DFT results

HfGe₂SiO₈ (C2/m) by r²SCAN -> V/N 9.6 Å3/atom
NbAlBa₂Se₆ (P4/mmm) by PW91 -> density of states N(E) averaged over approximately EF ± 0.2 eV 0.315 states/eV per atom
MoZr₃Se₄Te₄ (P3m1) by rev-vdW-DF2 -> E_form -0.81 eV/atom
CaMn2SbBi (P3m1), +1.6% uniaxial strain along [11-20] by LDA -> V/N 23.5 Å3/atom
YLaBr₃Cl₃ (P6̄), +1.5% biaxial strain parallel to (0001) by GGA-PBE (remark: doubtful) -> hole eff. mass (directional harmonic avg.) 1.045 m₀
B3 MgS by GGA-PBEsol -> E_form -1.42 eV/atom; vs measured: MgS (Fm-3m): formation enthalpy = -345 kJ/mol, or -1.79 eV/atom (298 K, thermochemical tables)
Sn3Si2GeO12 (P2) by HSE06@PBE -> theoretical energy band gap 3.67 eV
HAlO₂, ultrathin sheet, uniaxially strained in-plane by +2.4%, normal to a shortest lattice vector by GGA-PBEsol (remark: doubtful) -> minimum first-shell distance around O 0.974 angstrom
Ti₃NbSi₂Ge₂ (Pm) by r2SCAN+D3(BJ) -> density of states at the Fermi energy 0.582 states/eV per atom
Fe₂Lu₃Si₃ (Cmcm) by GGA-PBE -> largest single-site spin moment (m_max) 0.000 Bohr magnetons
WMoS4 (P-6m2), +2% uniaxial strain along [1-100], other dimensions held by PBE0@PBE -> theoretical energy band gap 1.95 eV; vs measured: unstrained WMoS4 (alloy, P63/mmc): band gap = 1.4 eV (photoluminescence at ambient conditions)
cubic InN by GFN1-xTB (tight binding) -> G_Hill 30.61 GPa, Hill Young's modulus EH 81.15 GPa, relative energy vs. the wurtzite polymorph -9.46 meV atom⁻¹, Poisson's ratio (Hill) 0.326, empirical Vickers hardness estimate 4.622 GPa, polycrystalline P-wave velocity 4.391 km/s; vs measured: InN (P63mc): nanoindentation hardness = 8.8 GPa (295 K, nanoindentation on the basal faces)
Na4IrO4 (I4/m), at 5 GPa by PET-OMAD-S (machine-learned potential) -> min. optical phonon freq. at Γ (imag. as negative) 170.4 cm⁻¹
Os₂ReYSi₂ (Cmmm), at 6 GPa by r2SCAN+rVV10 -> theoretical energy band gap 0.00 eV
ordered SrHf₀.₅Zr₀.₅O₃ (P4/mmm) by MACE-MPA-0+D3(BJ) (machine-learned potential) -> V/N 14.3 Å3/atom
CoBiO₃ (R3c), +2% biaxial strain parallel to (0001) by MACE-MPA-0 (machine-learned potential) (remark: doubtful: it relaxed to a cell whose proportions differ from the given one's by over 8%) -> V/N 13.1 Å3/atom
HfO2 (P42/nmc), -3.6% biaxial strain in the (100) plane, other dimensions held by HSE06@PBE -> theoretical direct gap Eg,dir 6.363 eV; vs measured: unstrained HfO2 (phase not stated): smallest direct gap = 5.9 eV
MoNbSe₂Te₂, ultrathin sheet by r²SCAN -> theoretical energy band gap 0.00 eV
KBiO2 (R-3m), on the lattice of RbBiO2 by r2SCAN+SOC -> theoretical energy band gap 0.88 eV
Hf₂Mg₃O₇ (Cmc2₁), +4.5% biaxial strain parallel to (001) by MACE-MPA-0 (machine-learned potential) -> V/N 12.2 Å3/atom
SiO2 (P212121), +1.5% biaxial strain in the (100) plane by Vashishta (force field) -> V/N 13.8 Å3/atom; vs measured: unstrained SiO2 (P212121): volume = 15.57 Å³/atom (diffraction)
CoI2 (P-3m1) by r2SCAN+rVV10 -> density of states N(E) averaged over approximately EF ± 0.2 eV 2.221 states/eV per atom, average band velocity magnitude at EF 0.831 10⁵ m/s, spin polarisation near the Fermi level -65.21 %, largest single-site spin moment (m_max) 2.327 Bohr magnetons
YPb2PS6 (Fm-3m) by GGA-PBEsol -> min. optical phonon freq. at Γ (imag. as negative) -174.6 cm⁻¹
Nb₃Mg (Pm3̄m) by PET-OMAD-S (machine-learned potential) -> V/N 18.0 Å3/atom